Ba3Pb2O7 (Cmcm) / r²SCAN / magnetic moment 0.0 μB per atom
Cs2LiCoCl6 (P-3m1) / r2SCAN+rVV10 / formation energy -1.8 eV per atom
stannite Cu2FeSnS4 / r²SCAN / volume 20 Å³ per atom; vs observed: volume = 19.91 Å³/atom (diffraction)
MoRuB4 (Pmmn) / r²SCAN / volume 9 Å³ per atom